monoclinic Cu4NiCo [No. 10] / EAM (force field) / atomic volume 11.6 A^3/atom
NbVS3Te [P3m1] / PBEsol+DMFT / calculated band-gap energy 0.00 eV
hexagonal LuNaO2 [No. 194], at p = 6 GPa / DSH / calculated band-gap energy 7.38 eV
monoclinic TaLuO4 [No. 13] / HSE03 / atomic volume 12.4 A^3/atom [experimental value: volume 11.92 Å³/atom (diffraction)]
orthorhombic Sc3Se2S [No. 71] / HSE12s / atomic volume 19.3 A^3/atom
SrMgSbH [P3m1] / DFT (PBEsol) / C13 24.67 GPa / C33 25.83 GPa / C44 30.87 GPa / polycrystalline Poisson's ratio ν (Hill average) 0.240 / polycrystalline longitudinal sound velocity 3.799 km s⁻¹ / speed of sound (shear waves, polycrystal) 2.221 km s⁻¹
B1 InSe, biaxial ε∥ = +2.25%, (001) plane / DFT (PBEsol) (remark: doubtful: the k-mesh, or the interpolation on it, may be too coarse; without LO-TO splitting) / highest Γ-point phonon frequency 130 cm^-1 [experimental value: unstrained InSe (gamma (layered), R3m): highest zone-centre phonon 227 cm⁻¹ (Raman)]
tetragonal NiPdIn2 [No. 123] / vdW-DF2 / atomic volume 19.0 A^3/atom
orthorhombic NiNbZrSi3 [No. 38] / DFT (PBEsol) (remark: without LO-TO splitting) / highest Γ-point phonon frequency 386 cm^-1
trigonal Sn2Pb3MgSe6 [No. 156] / r2SCANh (remark: doubtful) / calculated minimum direct band gap 0.560 eV
tetragonal Ru2MgGe2 [No. 139] / HSE06 hybrid DFT / E_form -0.35 eV per atom
monoclinic ZnSbAs2 [No. 8], constrained to the SnSbAs2 lattice / DFT (PBEsol) (remark: doubtful: a control may not isolate what it is meant to, or may not be quite as described) / D(E) averaged from about 0.2 eV below to about 0.2 eV above EF 0.439 states/eV per atom / Fermi-surface average of vF 5.700 10⁵ m/s / isotropically averaged Drude plasma energy 4.339 eV / (ρλ)_avg over directions 17.99 10⁻¹⁶ Ω m²